Calculated properties

PBEsol gives BVO₄ (I4̄, tetragonal) (uniaxial [110] strain of -0.8%) (remark: without LO-TO splitting) a highest Γ-point phonon frequency of 1078 cm^-1. MACE-MPA-0 (machine-learned potential) gives Hf3NbO8 (P-4m2) (remark: without LO-TO splitting) a highest Γ-point phonon frequency of 682 cm^-1. SevenNet-0 (machine-learned potential) gives Y2Si3As4O3 (P-421m) (remark: without LO-TO splitting) a highest Γ-point phonon frequency of 731 cm^-1. PET-OMat-S (machine-learned potential) predicts that MgGeN2 (P3m1) (at 4 GPa) (remark: without LO-TO splitting) has a highest Γ-point phonon frequency of 805 cm^-1. Stillinger-Weber (force field) predicts that HgCdSTe (P3m1) (remark: without LO-TO splitting) has a highest Γ-point phonon frequency of 328 cm^-1. PET-OMAD-S (machine-learned potential) gives YSc3Ga3N7 (R3m) (remark: without LO-TO splitting) a highest Γ-point phonon frequency of 655 cm^-1. rigid-ion Morse (force field) gives MgZnO2 (Pmn21) (-3% uniaxial strain along [010]) (remark: without LO-TO splitting) a highest Γ-point phonon frequency of 653 cm^-1. LDA gives HfZrC₂ (P4/mmm, tetragonal) (remark: without LO-TO splitting) a highest Γ-point phonon frequency of 570 cm^-1. MACE-MPA-0 (machine-learned potential) predicts that sudburyite (palladium antimonide) (P6₃/mmc, hexagonal) (biaxially strained by +3% in the (101̄0) plane) (remark: without LO-TO splitting) has a highest Γ-point phonon frequency of 155 cm^-1. GFN1-xTB (tight binding) predicts that Ag₅Cl₄Br (I4/mmm, tetragonal) (remark: without LO-TO splitting) has a highest Γ-point phonon frequency of 201 cm^-1. revPBE gives Li₂CuSb (F4̄3m, cubic) (biaxially strained by +1% in the (001) plane) (remark: without LO-TO splitting) a highest Γ-point phonon frequency of 340 cm^-1. LDA+U gives beta-H₂NiO₂ (at a pressure of 2 GPa) (remark: without LO-TO splitting) a highest Γ-point phonon frequency of 3518 cm^-1. In experiments on H2NiO2 (P-3m1) at ambient pressure, the highest zone-centre phonon is 3639 cm⁻¹ (powder, 295 K, infrared absorption). r2SCAN gives tantalum nitride (TaN) (P6₃/mmc, hexagonal) (biaxially strained by -4.5% in the (0001) plane) (remark: without LO-TO splitting) a highest Γ-point phonon frequency of 613 cm^-1. PBEsol gives Sn₂CGe (P3m1, trigonal) (remark: without LO-TO splitting) a highest Γ-point phonon frequency of 520 cm^-1. PBEsol gives Li₂CuIn (Fm3̄m, cubic) (remark: without LO-TO splitting) a highest Γ-point phonon frequency of 398 cm^-1. r2SCAN predicts that CaTlBi (F4̄3m, cubic) (remark: without LO-TO splitting) has a highest Γ-point phonon frequency of 118 cm^-1. PET-OMAD-S (machine-learned potential) gives CsKPb₂I₆ (P4/mmm, tetragonal) (remark: without LO-TO splitting) a highest Γ-point phonon frequency of 119 cm^-1. optB88-vdW gives a two-dimensional crystal of zirconium diselenide (ZrSe₂) (remark: without LO-TO splitting) a highest Γ-point phonon frequency of 249 cm^-1. GFN1-xTB (tight binding) gives IrCoNi2Si4 (Pm) (remark: doubtful: it relaxed to a cell whose proportions differ from the given one's by over 8%; without LO-TO splitting) a highest Γ-point phonon frequency of 370 cm^-1. PET-MAD-S 1.6 (machine-learned potential) predicts that MoSi₃C₄ (P3m1, trigonal) (remark: without LO-TO splitting) has a highest Γ-point phonon frequency of 838 cm^-1. LDA predicts that B₂NAs (P6̄m2, hexagonal) (remark: without LO-TO splitting) has a highest Γ-point phonon frequency of 1228 cm^-1. PBEsol predicts that a two-dimensional crystal of SnSSe (-2% in-plane biaxial strain) (remark: without LO-TO splitting) has a highest Γ-point phonon frequency of 339 cm^-1. PBE+D3(BJ) gives rock salt lanthanum arsenide (biaxially strained by -3.6% in the (001) plane) (remark: without LO-TO splitting) a highest Γ-point phonon frequency of 179 cm^-1. rev-vdW-DF2 predicts that cobalt pernitride (CoN₂) (P3̄m1, trigonal) (remark: without LO-TO splitting) has a highest Γ-point phonon frequency of 530 cm^-1. SevenNet-0+D3(BJ) (machine-learned potential) gives HfSiN₂O (Cc, monoclinic) (remark: without LO-TO splitting) a highest Γ-point phonon frequency of 985 cm^-1. SevenNet-l3i5 (machine-learned potential) predicts that Sc₂O₂Te (I4/mmm, tetragonal) (remark: without LO-TO splitting) has a highest Γ-point phonon frequency of 489 cm^-1. PBEsol predicts that AsAlNSb (P3m1) (on the lattice of InAlNSb) (remark: without LO-TO splitting) has a highest Γ-point phonon frequency of 631 cm^-1. PET-MAD-S 1.6 (machine-learned potential) gives Mg₄SiGe (R3̄m, rhombohedral) (remark: without LO-TO splitting) a highest Γ-point phonon frequency of 293 cm^-1. PBE predicts that β-Si3N4 (P63/m) (remark: without LO-TO splitting) has a highest Γ-point phonon frequency of 1029 cm^-1. As measured, it has a highest zone-centre phonon of 1047 cm⁻¹ (Raman). Stillinger-Weber (force field) predicts that Hg4S3Se (P3m1) (remark: without LO-TO splitting) has a highest Γ-point phonon frequency of 345 cm^-1. MACE-MPA-0 (machine-learned potential) predicts that Cu₂CdSnO₄ (C2/m, monoclinic) (remark: without LO-TO splitting) has a highest Γ-point phonon frequency of 586 cm^-1. PBE+D3(BJ) gives 2H-tin disulfide (biaxially strained by -1.2% in the (0001) plane) (remark: without LO-TO splitting) a highest Γ-point phonon frequency of 343 cm^-1. As measured, unstrained SnS2 (P-3m1) has a highest zone-centre phonon of 339 cm⁻¹ (single crystal, room-temperature far-infrared reflectivity).